Calculated properties

Mg3Al (space group Pm-3m) by GGA-PBE -> density of states within about 0.2 eV of the Fermi energy 0.410 states/eV per atom, average Fermi velocity 10.09 10⁵ m/s, G$_{Hill}$ 23.39 GPa, Young's modulus (Voigt–Reuss–Hill average) 59.73 GPa, elastic constant C$_{11}$ 70.89 GPa, elastic constant C$_{12}$ 31.56 GPa
Li3SbNi2O6 (space group C2/c) by SCAN (remark: doubtful: it includes the strain energy of another functional's geometry) -> relative energy taking the C2/m atomic ordering with 67% unlike-species pairs as zero 103.2 meV/atom
Pb2ZnS2Se (space group P-3m1) by PET-OMat-S (machine-learned potential) (remark: without LO-TO splitting) -> highest phonon wavenumber at q = 0 (without LO–TO splitting) 231 cm⁻¹
GaB$_{5}$N$_{3}$P$_{3}$ (space group Amm2, orthorhombic), P = 0.5 GPa by GFN1-xTB (tight binding) -> volume per atom 13.7 Å^3/atom
SnO2 (space group Fd-3m) by LDA -> computed smallest valence-to-conduction band gap at the same k-point 1.746 eV [observed: SnO2 (P42/mnm): band gap = 3.6 eV (bulk)]
rock-salt SnSe (space group Fm-3m) by GGA-PBE -> G$_{Hill}$ 29.61 GPa, Young's modulus (Voigt–Reuss–Hill average) 73.86 GPa, elastic constant C$_{11}$ 123.6 GPa, elastic constant C$_{12}$ 11.24 GPa, elastic constant C$_{44}$ 18.71 GPa, ν (Hill average) 0.247 [observed: SnSe (Pnma): Poisson's ratio = 0.37 (ultrasonic pulse echo); SnSe (α, Pnma): shear modulus = 16 GPa, Young's modulus = 39 GPa]
marcasite-type CoSe$_{2}$ by GGA-PBE -> magnetic moment per atom 0.14 μ_B/atom
Hg3SSeTe (space group P3m1) by HSE -> computed electronic band gap 0.00 eV
FePd (space group R$\bar{3}$m, rhombohedral) by r²SCAN -> magnetic moment per atom 1.70 μ_B/atom [observed: Fe0.5Pd0.5 (alloy, Fm-3m): saturation moment per atom = 1.586 μB]
Ge$_{3}$Si$_{3}$N$_{8}$ (space group Imm2, orthorhombic) by LDA -> volume per atom 8.9 Å^3/atom
BiSb$_{5}$Te$_{6}$ (space group P3m1, trigonal) by PET-OMAD-S+D3(BJ) (machine-learned potential) (remark: without LO-TO splitting) -> highest phonon wavenumber at q = 0 (without LO–TO splitting) 170 cm⁻¹
NiIn$_{2}$ (space group P$\bar{3}$m1, trigonal) by GGA-PBE -> volume per atom 20.1 Å^3/atom